Calculated properties

Formula & Symmetry & Case & Method & Mean atomic volume [A^3/atom] & measured \\
\hline
Li5NI2 & Immm & - & LAK & 21.0 & - \\
LuAuSnS3 & Cmcm & - & GGA-PBEsol & 22.8 & - \\
V2TaGe6 & C222 & - & GGA-PBEsol & 14.8 & - \\
tritin tetraoxide & Pbam & - & GGA-PBEsol & 15.8 & - \\
AlCo3Ag & R3m & - & GGA-PBEsol & 12.3 & - \\
Lu2ZnSi & P4/mmm & - & HSE & 20.5 & - \\
Cs3H2F & Fmmm & - & HSE & 30.7 & - \\
Sn8GeC7 & P-4 & - & r²SCAN & 20.8 & - \\
BaZrTi2O7 & C2 & - & GGA-PBEsol & 15.1 & - \\
MoBr4 & C2/m & +1.6% uniaxial strain along [001] & r2SCAN+rVV10 & 27.3 & - \\
V2SnO6 & C2/c & - & r²SCAN & 11.3 & - \\
MnNi6Hg & P4/mmm & - & r²SCAN & 12.1 & - \\
MgHg2ZnTe4 & I-4 & - & sX-LDA & 32.0 & - \\
ZrSiC2 & P3m1 & - & r²SCAN & 13.4 & - \\
CH3Cl3Sn & Pnma & - & HSE06+D3 & 21.4 & volume 20.38 Å³/atom (293 K, diffraction) \\
Ca8BiAsTe4Br2 & C222 & - & r²SCAN & 31.2 & - \\
VSn4S8Se2 & P3m1 & - & r2SCAN+rVV10 & 22.7 & - \\
InGaO3 & Cmc2_1 & - & HSE06+D3 & 12.7 & InGaO3 (P63/mmc): volume 11.42 Å³/atom (diffraction) \\
CdHgOTe & P-4 & -0.75% biaxial strain in the (001) plane & r²SCAN & 24.5 & - \\
Gd2Cu2AlGa5 & Amm2 & - & r²SCAN & 17.9 & - \\
Ba2ZnAl & Imm2 & - & HSE & 33.3 & - \\
Cs2Rb2Hg2PAs & Pm & - & r²SCAN & 40.9 & - \\
NiAs-type IrSn & - & +1.5% isotropic strain within the (11-20) plane & revTPSS & 19.2 & unstrained IrSn (P63/mmc): volume 19.05 Å³/atom (diffraction) \\
Hf4SnS9Se & P3m1 & at a pressure of 4 GPa & rev-vdW-DF2 & 20.6 & - \\
C4F12O5Sb2 & C2/c & at 2 GPa & r2SCAN+D4 & 12.3 & C4F12O5Sb2 (C2/c) at ambient pressure: volume 14.76 Å³/atom (diffraction) \\
CrFCl2 & Immm & +1% isotropic strain within the (001) plane & r2SCAN+rVV10 & 18.8 & - \\
In3Al2P5 & C2/m & +2.4% isotropic strain within the (001) plane & PET-OMat-S (machine-learned potential) & 19.7 & - \\
C2H3As & Cmc2_1 & - & vdW-DF-cx & 13.8 & - \\
Mg2SSe & C2/c & - & r²SCAN & 18.9 & - \\
Ba3Ag3Cd2GaGe6 & F222 & - & PET-OMat-S (machine-learned potential) & 24.3 & - \\
Fe5Si7 & I4mm & - & MACE-MPA-0 (machine-learned potential) & 12.7 & - \\
NbMoSiC3 & P3m1 & - & r²SCAN & 12.5 & - \\